First-principles data

crystal, space group, system, experiment, functional, remark, calculated band-gap energy [eV]
Ge1 Ir7, "Fm3̄m, no. 225", -, -, r2SCAN, -, 0.00
YGe3, Cmcm, -, -, HSE06, -, 0.00
ordered Zr₀.₅Ti₀.₅GeO₄, "I4̄, no. 82", (001) plane strained biaxially by -1.2%, -, DD-r2SCANH, -, 5.06
TiPt2S3Se3, R3, -, -, B1WC, -, 1.63
CsAgBr2, P4/nmm, -, -, HSE12s, -, 3.18
Ga4 Nb3, "Immm, no. 71", -, -, mBEEF, -, 0.00
ordered Ge₀.₅Si₀.₅O₂, "I4₁md, no. 109", "+3% biaxial strain parallel to (001), zero out-of-plane strain", -, GW (G0W0@PBE), -, 4.95
Cu1 P2 Te6 Y1, "P3̄1c, no. 163", fixed YCuP₂Se₆ cell, -, rev-vdW-DF2, -, 0.00
Hf1 Te6 V1 Zr1, "Cm, no. 8", FM ordering, -, vdW-DF-cx, -, 0.00
ordered In₀.₅Al₀.₂₅Ga₀.₂₅Te, "Cm, no. 8", -, -, LDA, -, 0.00
ordered Sc₀.₅Ga₀.₅N, "Cm, no. 8", fixed ScAlN₂ cell, -, PBEsol, -, 0.65
distrontium iridium tetroxide, "P4/mmm, no. 123", "-3% biaxial strain parallel to (100), zero out-of-plane strain", "unstrained Sr2IrO4 (I41/acd): optical gap = 0.3 eV (298 K, approximate value, optical conductivity)", HSE06, -, 1.75
Rh2RuAl4, R3m, -1% biaxial strain in the (0001) plane, -, r2SCAN+rVV10, -, 0.00
Ag2 Mg1 Se3 Si1 Te1, "P1, no. 1", -, -, TASK, -, 2.37
ordered PbSn₃Se₃.₅S₀.₅, "Cm, no. 8", -, -, PBEsol, -, 0.27
CsIO3, R3m, -2.4% biaxial strain in the (0001) plane, unstrained CsIO3 (R3m): band gap = 4.2 eV (powder), PBEsol, doubtful: two programs disagree under PBEsol, 2.07